DFT results

Calculations on monoclinic cobalt tetrafluoride (space group No. 14) with r2SCAN+U yield a V/N of 12.3 A^3/atom. With r2SCAN meta-GGA, we obtain for hexagonal TiWC2 (space group No. 194) a V/N of 10.1 A^3/atom. Calculations on monoclinic TlV2Cl5 (space group No. 11) with r2SCAN+rVV10 yield a V/N of 23.1 A^3/atom. With r2SCAN meta-GGA, we obtain for monoclinic NaCuMnS2 (space group No. 10) a V/N of 18.9 A^3/atom. With r2SCAN+rVV10, we obtain for monoclinic BaCuTeO4 (space group No. 9) a V/N of 16.1 A^3/atom. With r2SCAN meta-GGA, we obtain for BaAg2Ge2 (space group I4/mmm) a V/N of 23.0 A^3/atom. When it is measured, the volume is 22.42 Å³/atom (diffraction). Calculations on orthorhombic NbCoB2 (space group No. 62) with r2SCAN meta-GGA yield a V/N of 9.5 A^3/atom. As measured, it has a volume of 9.72 Å³/atom (diffraction). Calculations on tetragonal cesium tetrafluoroaurate (space group No. 140) with r2SCAN meta-GGA yield a V/N of 21.6 A^3/atom. With r2SCAN+U, we obtain for cubic Ar2SrMoF6 (space group No. 225) a V/N of 17.4 A^3/atom. With r2SCAN meta-GGA, we obtain for orthorhombic Y2Co2IrB6 (space group No. 65) a V/N of 10.8 A^3/atom. Calculations on triclinic CsInSn2Se6 (space group No. 1) with HSEsol yield a V/N of 31.8 A^3/atom. With HSE06 hybrid DFT, we obtain for orthorhombic MgBeH4 (space group No. 20) a V/N of 10.6 A^3/atom. With r2SCAN meta-GGA, we obtain for hexagonal LiNi2CuB2 (space group No. 180) a V/N of 9.7 A^3/atom. With r2SCAN meta-GGA, we obtain for hexagonal ScPd2Al3 (space group No. 191) a V/N of 16.8 A^3/atom. Calculations on monoclinic Dy2CoIrO6 (space group No. 14) with r2SCAN meta-GGA yield a V/N of 10.9 A^3/atom. Calculations on Na5Li2Mo3O10 (space group C2/m) with r2SCAN meta-GGA yield a V/N of 10.4 A^3/atom. Calculations on orthorhombic AIS with HSEsol yield a V/N of 23.9 A^3/atom. As measured, it has a volume of 24.22 Å³/atom (diffraction). Calculations on cubic UTa3 (space group No. 225) with r2SCAN meta-GGA yield a V/N of 19.0 A^3/atom. With r2SCAN+U, we obtain for tetragonal Tl2MnCl6 (space group No. 82) a V/N of 28.2 A^3/atom. With r2SCAN+U+rVV10, we obtain for orthorhombic WICl2 (space group No. 63) a V/N of 29.6 A^3/atom. With r2SCAN meta-GGA, we obtain for cubic Ti3ZnN (space group No. 221) a V/N of 13.6 A^3/atom. With vdW-DF-cx, we obtain for BiO2 (space group C2/c) a V/N of 14.2 A^3/atom. In the lab, it shows a volume of 13.98 Å³/atom (diffraction). With DFT (PBE), we obtain for hexagonal La3Co11Si4 (space group No. 189) a V/N of 14.5 A^3/atom. Calculations on trigonal AlSbTe (space group No. 157) with r2SCANh yield a V/N of 37.6 A^3/atom. Calculations on monoclinic SrBe4O5 (space group No. 5) with r2SCANh yield a V/N of 9.5 A^3/atom. Calculations on monoclinic TaWNi3Ir3 (space group No. 6) with r2SCAN meta-GGA yield a V/N of 13.4 A^3/atom. Calculations on orthorhombic Ir2WGa (space group No. 59) (non-spin-polarized) with r2SCAN meta-GGA yield a V/N of 14.6 A^3/atom. Calculations on ThI2Br2 (space group I41md) with r2SCAN+rVV10 yield a V/N of 36.3 A^3/atom. Calculations on M-type hexaferrite strontium ferrite with r2SCAN+U yield a V/N of 10.9 A^3/atom. As measured, it has a volume of 10.39 Å³/atom (diffraction). Calculations on orthorhombic bismuth zinc titanate (space group No. 25) with HSE06+D3 yield a V/N of 13.2 A^3/atom. Calculations on tetragonal Ba3Lu2O5Cl2 (space group No. 139) with HSE06 hybrid DFT yield a V/N of 19.7 A^3/atom. With r2SCAN meta-GGA, we obtain for hexagonal GdCo2Be3 (space group No. 191) a V/N of 12.3 A^3/atom.